DFT results

crystal; space group; measured; functional; result
alane; R-3c, rhombohedral; optical gap 3.72 eV (powder, UV-vis diffuse reflectance absorption edge); HSE06; "calculated least direct gap 3.59 eV; calculated band gap with spin-orbit coupling 3.46 eV"
NiP2O7; P-1; -; HSE06; "calculated least direct gap 2.08 eV; calculated band gap with spin-orbit coupling 1.99 eV"
BaAg2MnV2O8; P-3, trigonal; -; HSE06; calculated least direct gap 3.58 eV
antimony sulfobromide; Pnma, orthorhombic; band gap 2.2 eV, band gap 2.22 eV; GW (G0W0@r2SCAN); "calculated least direct gap 2.82 eV; quasiparticle weight at valence top 0.76; quasiparticle weight at conduction bottom 0.79; calculated band gap with spin-orbit coupling 2.56 eV; calculated least direct gap with spin-orbit coupling 2.73 eV"
CsOsOBr4; C2/m, monoclinic; -; r2SCAN+rVV10; calculated least direct gap 0.23 eV
CeV3(BO3)4; R32; -; HSE06; calculated least direct gap 2.96 eV
C10H13NO4; P-1, triclinic; -; HSE06; "calculated least direct gap 4.73 eV; calculated band gap with spin-orbit coupling 4.69 eV"
C6H10; P-1; -; r2SCAN+rVV10; calculated least direct gap 4.89 eV
FeSiP3O11; R-3c, rhombohedral; -; HSE06; calculated least direct gap 4.45 eV
BiMg2VO6; Cmcm; -; GW (G0W0@r2SCAN); "calculated least direct gap 5.46 eV; quasiparticle weight at valence top 0.75; quasiparticle weight at conduction bottom 0.79; calculated band gap with spin-orbit coupling 5.08 eV; calculated least direct gap with spin-orbit coupling 5.14 eV"
Sr3Ta2O8; R-3m, rhombohedral; -; HSE06; "calculated least direct gap 5.74 eV; calculated band gap with spin-orbit coupling 5.74 eV; calculated least direct gap with spin-orbit coupling 5.74 eV"
ZnSnVF6; P-31c, trigonal; -; HSE06; "calculated least direct gap 2.78 eV; calculated band gap with spin-orbit coupling 2.67 eV"